## β-hafnium molybdate (C2/c)
hybrid DFT (HSE06) results
lattice thermal conductivity κa at 300 K (Boltzmann transport, HSE06 hybrid functional): 2.58 W/(m·K)
κL along b at 300 K (BTE, HSE06): 1.95 W/(m·K)
κL,c (300 K, BTE, HSE06): 2.58 W/(m·K)
Λ at κ_cum/κL = 0.5 (HSE06 phonon BTE, 300 K): 13.6 nm
isotropic average of κl at 300 K in the absence of isotopic disorder (HSE06 Boltzmann transport calculation): 2.48 W/(m·K)
relative contribution of four-phonon processes to the scattering of heat-carrying modes at 300 K, from the Boltzmann transport equation with HSE06: 21.3 %

## GaSiTe (R-3m)
HSE06+D3 results
lattice thermal conductivity κa at 300 K (Boltzmann transport, HSE06 hybrid functional): 31.05 W/(m·K)
κL along b at 300 K (BTE, HSE06): 31.05 W/(m·K)
κL,c (300 K, BTE, HSE06): 4.48 W/(m·K)
relative contribution of four-phonon processes to the scattering of heat-carrying modes at 300 K, from the Boltzmann transport equation with HSE06: 17.0 %
largest eigenvalue of the HSE06 κl tensor at 300 K: 31.05 W/(m·K)
Λ at κ_cum/κL = 0.5 (HSE06 phonon BTE, 300 K): 108.9 nm

## BaMg2Sb2 (P-3m1)
hybrid DFT (HSE06) results
lattice thermal conductivity κa at 300 K (Boltzmann transport, HSE06 hybrid functional): 6.27 W/(m·K)
κL along b at 300 K (BTE, HSE06): 6.27 W/(m·K)
κL,c (300 K, BTE, HSE06): 5.70 W/(m·K)
Λ at κ_cum/κL = 0.5 (HSE06 phonon BTE, 300 K): 40.8 nm
isotropic average of κl at 300 K in the absence of isotopic disorder (HSE06 Boltzmann transport calculation): 6.19 W/(m·K)
relative contribution of four-phonon processes to the scattering of heat-carrying modes at 300 K, from the Boltzmann transport equation with HSE06: 13.4 %

## zinc orthogermanate (Imma)
hybrid DFT (HSE06) results
lattice thermal conductivity κa at 300 K (Boltzmann transport, HSE06 hybrid functional): 11.33 W/(m·K)
κL along b at 300 K (BTE, HSE06): 13.91 W/(m·K)
κL,c (300 K, BTE, HSE06): 11.49 W/(m·K)
Λ at κ_cum/κL = 0.5 (HSE06 phonon BTE, 300 K): 81.0 nm
isotropic average of κl at 300 K in the absence of isotopic disorder (HSE06 Boltzmann transport calculation): 12.50 W/(m·K)
relative contribution of four-phonon processes to the scattering of heat-carrying modes at 300 K, from the Boltzmann transport equation with HSE06: 6.0 %

## CaCrTeO6 (Cc)
hybrid DFT (HSE06) results
remark: without scattering by spins
lattice thermal conductivity κa at 300 K (Boltzmann transport, HSE06 hybrid functional): 6.69 W/(m·K)
κL along b at 300 K (BTE, HSE06): 6.25 W/(m·K)
κL,c (300 K, BTE, HSE06): 2.82 W/(m·K)
isotropic average of κl at 300 K in the absence of isotopic disorder (HSE06 Boltzmann transport calculation): 5.30 W/(m·K)
phonon thermal conductivity in the direction of highest conductivity at 300 K from HSE06 Boltzmann transport calculations: 6.69 W/(m·K)

## BaGe2P2 (P42mc)
hybrid DFT (HSE06) results
lattice thermal conductivity κa at 300 K (Boltzmann transport, HSE06 hybrid functional): 2.19 W/(m·K)
κL along b at 300 K (BTE, HSE06): 2.19 W/(m·K)
κL,c (300 K, BTE, HSE06): 2.12 W/(m·K)
Λ at κ_cum/κL = 0.5 (HSE06 phonon BTE, 300 K): 63.9 nm
isotropic average of κl at 300 K in the absence of isotopic disorder (HSE06 Boltzmann transport calculation): 2.19 W/(m·K)
relative contribution of four-phonon processes to the scattering of heat-carrying modes at 300 K, from the Boltzmann transport equation with HSE06: 8.7 %

## chalcopyrite CdSiAs2 (I-42d)
hybrid DFT (HSE06) results
lattice thermal conductivity κa at 300 K (Boltzmann transport, HSE06 hybrid functional): 8.74 W/(m·K)
κL along b at 300 K (BTE, HSE06): 8.74 W/(m·K)
κL,c (300 K, BTE, HSE06): 7.84 W/(m·K)
Λ at κ_cum/κL = 0.5 (HSE06 phonon BTE, 300 K): 272.2 nm
isotropic average of κl at 300 K in the absence of isotopic disorder (HSE06 Boltzmann transport calculation): 8.56 W/(m·K)
relative contribution of four-phonon processes to the scattering of heat-carrying modes at 300 K, from the Boltzmann transport equation with HSE06: 13.0 %

## CuAu-ordered Ga0.5Al0.5As (P-4m2)
hybrid DFT (HSE06) results
lattice thermal conductivity κa at 300 K (Boltzmann transport, HSE06 hybrid functional): 44.85 W/(m·K)
κL along b at 300 K (BTE, HSE06): 44.85 W/(m·K)
κL,c (300 K, BTE, HSE06): 39.22 W/(m·K)
Λ at κ_cum/κL = 0.5 (HSE06 phonon BTE, 300 K): 261.9 nm
isotropic average of κl at 300 K in the absence of isotopic disorder (HSE06 Boltzmann transport calculation): 43.75 W/(m·K)
relative contribution of four-phonon processes to the scattering of heat-carrying modes at 300 K, from the Boltzmann transport equation with HSE06: 9.9 %
expt.: Ga0.5Al0.5As (alloy, F-43m): thermal conductivity = 11 W/(m K) (alloy)

## Mg2Sn3O8 (P63mc)
hybrid DFT (HSE06) results
lattice thermal conductivity κa at 300 K (Boltzmann transport, HSE06 hybrid functional): 13.66 W/(m·K)
κL along b at 300 K (BTE, HSE06): 13.66 W/(m·K)
κL,c (300 K, BTE, HSE06): 6.61 W/(m·K)
Λ at κ_cum/κL = 0.5 (HSE06 phonon BTE, 300 K): 97.5 nm
isotropic average of κl at 300 K in the absence of isotopic disorder (HSE06 Boltzmann transport calculation): 11.69 W/(m·K)
relative contribution of four-phonon processes to the scattering of heat-carrying modes at 300 K, from the Boltzmann transport equation with HSE06: 3.4 %

## InRhF6 (R-3)
hybrid DFT (HSE06) results
lattice thermal conductivity κa at 300 K (Boltzmann transport, HSE06 hybrid functional): 6.92 W/(m·K)
κL along b at 300 K (BTE, HSE06): 6.92 W/(m·K)
κL,c (300 K, BTE, HSE06): 10.72 W/(m·K)
Λ at κ_cum/κL = 0.5 (HSE06 phonon BTE, 300 K): 31.1 nm
isotropic average of κl at 300 K in the absence of isotopic disorder (HSE06 Boltzmann transport calculation): 8.19 W/(m·K)
relative contribution of four-phonon processes to the scattering of heat-carrying modes at 300 K, from the Boltzmann transport equation with HSE06: 11.2 %

## Ga2AlN3 (Imm2)
hybrid DFT (HSE06) results
lattice thermal conductivity κa at 300 K (Boltzmann transport, HSE06 hybrid functional): 152.21 W/(m·K)
κL along b at 300 K (BTE, HSE06): 115.28 W/(m·K)
κL,c (300 K, BTE, HSE06): 118.38 W/(m·K)
Λ at κ_cum/κL = 0.5 (HSE06 phonon BTE, 300 K): 377.7 nm
isotropic average of κl at 300 K in the absence of isotopic disorder (HSE06 Boltzmann transport calculation): 138.88 W/(m·K)
relative contribution of four-phonon processes to the scattering of heat-carrying modes at 300 K, from the Boltzmann transport equation with HSE06: 2.4 %

## delafossite CuRhO2 (R-3m)
hybrid DFT (HSE06) results
lattice thermal conductivity κa at 300 K (Boltzmann transport, HSE06 hybrid functional): 114.13 W/(m·K)
κL along b at 300 K (BTE, HSE06): 114.13 W/(m·K)
κL,c (300 K, BTE, HSE06): 99.69 W/(m·K)
Λ at κ_cum/κL = 0.5 (HSE06 phonon BTE, 300 K): 143.7 nm
isotropic average of κl at 300 K in the absence of isotopic disorder (HSE06 Boltzmann transport calculation): 113.51 W/(m·K)
relative contribution of four-phonon processes to the scattering of heat-carrying modes at 300 K, from the Boltzmann transport equation with HSE06: 14.1 %

## YCrTeO6 (P-31c)
hybrid DFT (HSE06) results
remark: without scattering by spins
lattice thermal conductivity κa at 300 K (Boltzmann transport, HSE06 hybrid functional): 14.57 W/(m·K)
κL along b at 300 K (BTE, HSE06): 14.57 W/(m·K)
κL,c (300 K, BTE, HSE06): 9.49 W/(m·K)
isotropic average of κl at 300 K in the absence of isotopic disorder (HSE06 Boltzmann transport calculation): 13.02 W/(m·K)
phonon thermal conductivity in the direction of highest conductivity at 300 K from HSE06 Boltzmann transport calculations: 14.57 W/(m·K)

## Ag2CdSiS4 (Pmn21)
hybrid DFT (HSE06) results
lattice thermal conductivity κa at 300 K (Boltzmann transport, HSE06 hybrid functional): 1.18 W/(m·K)
κL along b at 300 K (BTE, HSE06): 0.89 W/(m·K)
κL,c (300 K, BTE, HSE06): 1.14 W/(m·K)
Λ at κ_cum/κL = 0.5 (HSE06 phonon BTE, 300 K): 55.4 nm
isotropic average of κl at 300 K in the absence of isotopic disorder (HSE06 Boltzmann transport calculation): 1.08 W/(m·K)
relative contribution of four-phonon processes to the scattering of heat-carrying modes at 300 K, from the Boltzmann transport equation with HSE06: 24.7 %

## CuBTeSe (Cc)
hybrid DFT (HSE06) results
lattice thermal conductivity κa at 300 K (Boltzmann transport, HSE06 hybrid functional): 6.89 W/(m·K)
κL along b at 300 K (BTE, HSE06): 6.95 W/(m·K)
κL,c (300 K, BTE, HSE06): 7.18 W/(m·K)
Λ at κ_cum/κL = 0.5 (HSE06 phonon BTE, 300 K): 132.3 nm
isotropic average of κl at 300 K in the absence of isotopic disorder (HSE06 Boltzmann transport calculation): 7.40 W/(m·K)
relative contribution of four-phonon processes to the scattering of heat-carrying modes at 300 K, from the Boltzmann transport equation with HSE06: 5.7 %

## β-PrZnPO
hybrid DFT (HSE06) results
lattice thermal conductivity κa at 300 K (Boltzmann transport, HSE06 hybrid functional): 10.94 W/(m·K)
κL along b at 300 K (BTE, HSE06): 10.94 W/(m·K)
κL,c (300 K, BTE, HSE06): 6.24 W/(m·K)
Λ at κ_cum/κL = 0.5 (HSE06 phonon BTE, 300 K): 80.0 nm
isotropic average of κl at 300 K in the absence of isotopic disorder (HSE06 Boltzmann transport calculation): 9.57 W/(m·K)
relative contribution of four-phonon processes to the scattering of heat-carrying modes at 300 K, from the Boltzmann transport equation with HSE06: 5.9 %

## Ca2BiScO6 (P21/c)
hybrid DFT (HSE06) results
lattice thermal conductivity κa at 300 K (Boltzmann transport, HSE06 hybrid functional): 3.95 W/(m·K)
κL along b at 300 K (BTE, HSE06): 3.86 W/(m·K)
κL,c (300 K, BTE, HSE06): 4.21 W/(m·K)
Λ at κ_cum/κL = 0.5 (HSE06 phonon BTE, 300 K): 39.2 nm
isotropic average of κl at 300 K in the absence of isotopic disorder (HSE06 Boltzmann transport calculation): 4.09 W/(m·K)
relative contribution of four-phonon processes to the scattering of heat-carrying modes at 300 K, from the Boltzmann transport equation with HSE06: 12.8 %

## AgCdGaTe3 (Cm)
hybrid DFT (HSE06) results
lattice thermal conductivity κa at 300 K (Boltzmann transport, HSE06 hybrid functional): 2.23 W/(m·K)
κL along b at 300 K (BTE, HSE06): 2.37 W/(m·K)
κL,c (300 K, BTE, HSE06): 2.18 W/(m·K)
Λ at κ_cum/κL = 0.5 (HSE06 phonon BTE, 300 K): 89.5 nm
isotropic average of κl at 300 K in the absence of isotopic disorder (HSE06 Boltzmann transport calculation): 2.26 W/(m·K)
relative contribution of four-phonon processes to the scattering of heat-carrying modes at 300 K, from the Boltzmann transport equation with HSE06: 21.6 %

## ordered Hg0.75Zn0.25Te (I-42m)
hybrid DFT (HSE06) results
remark: k-mesh untested
lattice thermal conductivity κa at 300 K (Boltzmann transport, HSE06 hybrid functional): 0.99 W/(m·K)
κL along b at 300 K (BTE, HSE06): 0.99 W/(m·K)
κL,c (300 K, BTE, HSE06): 1.01 W/(m·K)
isotropic average of κl at 300 K in the absence of isotopic disorder (HSE06 Boltzmann transport calculation): 1.00 W/(m·K)
phonon thermal conductivity in the direction of highest conductivity at 300 K from HSE06 Boltzmann transport calculations: 1.01 W/(m·K)

## B-type yttrium sesquioxide
hybrid DFT (HSE06) results
lattice thermal conductivity κa at 300 K (Boltzmann transport, HSE06 hybrid functional): 4.28 W/(m·K)
κL along b at 300 K (BTE, HSE06): 5.29 W/(m·K)
κL,c (300 K, BTE, HSE06): 3.96 W/(m·K)
Λ at κ_cum/κL = 0.5 (HSE06 phonon BTE, 300 K): 31.8 nm
isotropic average of κl at 300 K in the absence of isotopic disorder (HSE06 Boltzmann transport calculation): 4.52 W/(m·K)
relative contribution of four-phonon processes to the scattering of heat-carrying modes at 300 K, from the Boltzmann transport equation with HSE06: 10.0 %
expt.: Y2O3 (cubic, Ia-3): thermal conductivity = 14 W/(m K) (polycrystal, 300 K), thermal conductivity = 13.5 W/(m K) (single crystal, 300 K)

## double perovskite barium manganese tungstate
hybrid DFT (HSE06) results
remark: without scattering by spins
lattice thermal conductivity κa at 300 K (Boltzmann transport, HSE06 hybrid functional): 3.79 W/(m·K)
κL along b at 300 K (BTE, HSE06): 3.79 W/(m·K)
κL,c (300 K, BTE, HSE06): 3.79 W/(m·K)
isotropic average of κl at 300 K in the absence of isotopic disorder (HSE06 Boltzmann transport calculation): 3.80 W/(m·K)
phonon thermal conductivity in the direction of highest conductivity at 300 K from HSE06 Boltzmann transport calculations: 3.79 W/(m·K)

## La3AlO6 (Cmc21)
hybrid DFT (HSE06) results
lattice thermal conductivity κa at 300 K (Boltzmann transport, HSE06 hybrid functional): 2.51 W/(m·K)
κL along b at 300 K (BTE, HSE06): 1.84 W/(m·K)
κL,c (300 K, BTE, HSE06): 3.70 W/(m·K)
Λ at κ_cum/κL = 0.5 (HSE06 phonon BTE, 300 K): 28.5 nm
isotropic average of κl at 300 K in the absence of isotopic disorder (HSE06 Boltzmann transport calculation): 2.68 W/(m·K)
relative contribution of four-phonon processes to the scattering of heat-carrying modes at 300 K, from the Boltzmann transport equation with HSE06: 9.2 %

## Ag2ZnGeTe4 (I-4)
hybrid DFT (HSE06) results
lattice thermal conductivity κa at 300 K (Boltzmann transport, HSE06 hybrid functional): 1.56 W/(m·K)
κL along b at 300 K (BTE, HSE06): 1.56 W/(m·K)
κL,c (300 K, BTE, HSE06): 1.58 W/(m·K)
Λ at κ_cum/κL = 0.5 (HSE06 phonon BTE, 300 K): 78.7 nm
isotropic average of κl at 300 K in the absence of isotopic disorder (HSE06 Boltzmann transport calculation): 1.58 W/(m·K)
relative contribution of four-phonon processes to the scattering of heat-carrying modes at 300 K, from the Boltzmann transport equation with HSE06: 22.2 %

## zinc-blende BP (F-43m)
hybrid DFT (HSE06) results
lattice thermal conductivity κa at 300 K (Boltzmann transport, HSE06 hybrid functional): 555.52 W/(m·K)
κL along b at 300 K (BTE, HSE06): 555.52 W/(m·K)
κL,c (300 K, BTE, HSE06): 555.52 W/(m·K)
Λ at κ_cum/κL = 0.5 (HSE06 phonon BTE, 300 K): 706.0 nm
isotropic average of κl at 300 K in the absence of isotopic disorder (HSE06 Boltzmann transport calculation): 628.81 W/(m·K)
relative contribution of four-phonon processes to the scattering of heat-carrying modes at 300 K, from the Boltzmann transport equation with HSE06: 2.1 %
expt.: thermal conductivity = 490 W/(m K) (295 K, time-domain thermoreflectance)